Computed values

Task: estimate the DFT (PBEsol) result for Ga₃P₂Sb (space group No. 156) (remark: without LO-TO splitting).
Answer: highest-frequency Γ mode without LO–TO splitting 356 cm^-1
Experiment gives Ga3P2Sb (alloy, F-43m) a highest zone-centre phonon of 335 cm⁻¹ (film, Raman scattering).

Task: estimate the DFT (PBEsol) result for Mo₅NbPt₂ (space group No. 115) (remark: without LO-TO splitting).
Answer: highest-frequency Γ mode without LO–TO splitting 308 cm^-1

Task: estimate the DFT (PBE) result for rhombohedral antimony (space group No. 166) ((0001) biaxial strain, ε = +1%) (remark: without LO-TO splitting).
Answer: highest-frequency Γ mode without LO–TO splitting 144 cm^-1
Experimentally, unstrained Sb (rhombohedral beta-phase (grey arsenic type), R-3m) has a highest zone-centre phonon of 149.2 cm⁻¹ (Raman spectroscopy).

Task: estimate the DFT (PBEsol) result for CaGe (space group No. 63) (remark: without LO-TO splitting).
Answer: highest-frequency Γ mode without LO–TO splitting 223 cm^-1